Crystal	Symmetry	System	expt.	Method	Remark	Result
rhombohedral ZrThC2	No. 166	-	-	r²SCAN	-	bulk elastic modulus 177 GPa
rhombohedral Ni2CdTeO6	No. 146	-	-	r²SCAN+U	-	net magnetization 0.00 μB/atom
orthorhombic BeZn24Mg11O36	No. 42	-	-	r²SCANh	-	calculated electronic band gap 2.92 eV
trigonal Mn2CoO3	No. 164	-	-	r²SCAN+U	-	largest atomic magnetic moment 4.23 μB; volume magnetization μ0M 0.00 T
NiAs-type BiPt	-	-	-	r²SCAN	-	shear modulus G 32 GPa; Young's modulus 88 GPa
monoclinic Re3RbAs2	No. 12	-	-	r²SCAN	-	surface energy γ of the lowest-energy face in its most stable termination 0.23 J m-2; work function of the most stable termination of the lowest-energy surface 1.13 eV
rankinite (Ca3Si2O7)	-	N-on-O substitution	-	the study of a defect in DD-RSH-CAM (with r²SCAN's lattice and size correction)	-	EC − ED (DD-RSH-CAM) 6.16 eV; DD-RSH-CAM acceptor ionisation energy of the defect, measured from the valence band edge 3.75 eV; deepest defect level from the nearest band edge (DD-RSH-CAM) 3.75 eV
Mg5Tc2	I4/mmm	(001) surface	-	r²SCAN	on the first side of (001), next to Mg and Tc	final-state energy for H2 dissociation onto adjacent sites (r2SCAN) -0.42 eV
rhombohedral Sb2Se3	-	-	Sb2Se3 (Pnma): volume 26.92 Å³/atom (diffraction)	r²SCAN+D4	-	V/N 27.4 Å3/atom
rhombohedral IrMg3O6	No. 148	-	-	r²SCAN	-	net magnetization 0.00 μB/atom
monoclinic HgRb4Se3	No. 9	-	-	DD-RSH-CAM with spin-orbit coupling	-	calculated minimum direct energy gap less the fundamental gap with the dielectric-dependent range-separated hybrid DD-RSH-CAM 0.00 eV
orthorhombic NiLa2S	No. 63	-	-	r²SCAN+rVV10	-	shear modulus G 24 GPa; Young's modulus 64 GPa
rhombohedral TaLi7O6	No. 146	-	-	r²SCAN	-	V/N 9.1 Å3/atom
monoclinic AlMn6Si	No. 12	neutral Mn vacancy	-	r²SCAN	-	net magnetic moment of the vacancy supercell relative to the pristine supercell 3.37 μB
BaVN2	P4/nmm	-	-	r²SCAN	-	V/N 15.4 Å3/atom
(221) cubic Mn3ZnTe4 surface	No. 215	-	-	r²SCAN+rVV10	may be polar	surface energy 0.60 J m-2